Compound & Symmetry & Case & Theory & Remark & Result & observed \\
\hline
RbZnP & P-6m2 & Ge_P, 1 in 12 & HSE06 & - & calculated widest gap near the Fermi level 1.119 eV; calculated gap between filled and empty levels 0.000 eV & - \\
calcium metastannate (CaSnO3) & R-3 & Lu_Ca, 1 in 8 & HSE06 & - & calculated widest gap near the Fermi level 4.374 eV; calculated gap between filled and empty levels 0.000 eV & undoped CaSnO3 (R-3): band gap 4.4 eV (powder, optical absorption) \\
Cd3Zn3S4Te2 & P3m1 & - & DSH & - & calculated widest gap near the Fermi level 1.733 eV; calculated gap between filled and empty levels 1.733 eV & - \\
KNa2Cu3P2 & R-3m & Ag substituting for Cu, 1 in 12 & HSE06 & - & calculated widest gap near the Fermi level 1.269 eV; calculated gap between filled and empty levels 1.269 eV & - \\
monoclinic aluminum orthoniobate & - & Ta_Nb, 1 in 6 & r2SCAN+rVV10 & - & calculated widest gap near the Fermi level 4.029 eV; calculated gap between filled and empty levels 4.029 eV & - \\
SnGe6Si & Pm & As substituting for Sn, 1 in 4 & HSE06 & - & calculated widest gap near the Fermi level 0.368 eV; calculated gap between filled and empty levels 0.000 eV & - \\
Cd2Hg3Zn2Te7 & Cm & Se substituting for Te (site 3 of 7), 1 in 21 & HSE06 & - & calculated widest gap near the Fermi level 0.553 eV; calculated gap between filled and empty levels 0.553 eV & - \\
Sb2AsS2 & C2/m & Ga substituting for Sb (3-fold site), 1 in 12 & HISS+SOC & - & calculated widest gap near the Fermi level 1.117 eV; calculated gap between filled and empty levels 1.117 eV & - \\
GaAl5P6 & P31m & V_Al⁰ (site 1 of 2), 36-atom cell & LDA & doubtful: the moment doesn't fit the electron count, so bands are partly filled on this k-mesh & calculated widest gap near the Fermi level 1.277 eV; calculated gap between filled and empty levels 0.000 eV & - \\
ScGaO3 & R3 & Sn_Sc (site 1 of 2), 1 in 8 & r2SCAN+D3(BJ)-ATM & - & calculated widest gap near the Fermi level 2.820 eV; calculated gap between filled and empty levels 0.523 eV & - \\
W3MoS5Te3 & Pm & - & HSE06+D3(BJ) & doubtful & calculated widest gap near the Fermi level 0.279 eV & - \\
Cd2SSe & Pmm2 & V_Cd⁰ (next to 4 Se), 24-atom cell & EV93 & - & calculated widest gap near the Fermi level 1.402 eV; calculated gap between filled and empty levels 0.000 eV & - \\
Mg2SeI2 & - & Sb substituting for Se in a sheet, 1 in 7 & r2SCAN & - & calculated widest gap near the Fermi level 1.706 eV; calculated gap between filled and empty levels 0.988 eV & - \\
MgCd4S2Se3 & Cm & Zn_Cd (site 2 of 4), 1 in 12 & M06-2X & - & calculated widest gap near the Fermi level 4.218 eV; calculated gap between filled and empty levels 4.218 eV & - \\
Ga4Al3Sb7 & R3 & V_Sb⁰ (next to 2 Al and 2 Ga), 28-atom cell & r2SCAN+rVV10 & - & calculated widest gap near the Fermi level 0.330 eV; calculated gap between filled and empty levels 0.000 eV & - \\
YAlCO & R-3m & V_Al⁰, 32-atom cell & r2SCANh & doubtful: the k-mesh, or the interpolation on it, may be too coarse & calculated widest gap near the Fermi level 0.652 eV; net spin moment of the cell 0.500 μB; largest spin moment on one atom 0.072 μB & - \\
MoSTe & Pnma & Cl substituting for S, 1 in 8 & r2SCAN+rVV10 & - & calculated widest gap near the Fermi level 0.641 eV; calculated gap between filled and empty levels 0.000 eV & - \\
tetragonal zirconium(IV) oxide & - & - & MGGAC & - & calculated widest gap near the Fermi level 4.792 eV; calculated gap between filled and empty levels 4.792 eV & band gap 5.8 eV (tetragonal) \\
SrAg2SeTe & P3m1 & - & TPSSh & - & calculated widest gap near the Fermi level 1.020 eV; calculated gap between filled and empty levels 1.020 eV & - \\
La2S3 & C2/m & - & HSE06 & - & calculated widest gap near the Fermi level 2.992 eV; calculated gap between filled and empty levels 2.992 eV & La2S3 (phase not stated): band gap 2.77 eV \\
monoclinic iron(III) arsenate & P21/c & Co_Fe, 1 in 8 & HSE06 & not the ground state & calculated widest gap near the Fermi level 3.022 eV; calculated gap between filled and empty levels 3.022 eV; net spin moment of the cell 39 μB; largest spin moment on one atom 4.096 μB & - \\
RbMgIrCl6 & P312 & Rb_i⁰, 27-atom cell & r2SCAN & - & calculated widest gap near the Fermi level 2.044 eV; calculated gap between filled and empty levels 0.000 eV & - \\
Ca2PbI6 & R-3m & V_I⁰ (site 3 of 3), 36-atom cell & SCAN+rVV10 & - & calculated widest gap near the Fermi level 1.524 eV; calculated gap between filled and empty levels 0.445 eV & - \\
Cs2Sr2AsBi & P4mm & Sn_Bi, 1 in 4 & SCAN0 & doubtful & calculated widest gap near the Fermi level 1.473 eV; calculated gap between filled and empty levels 1.473 eV & - \\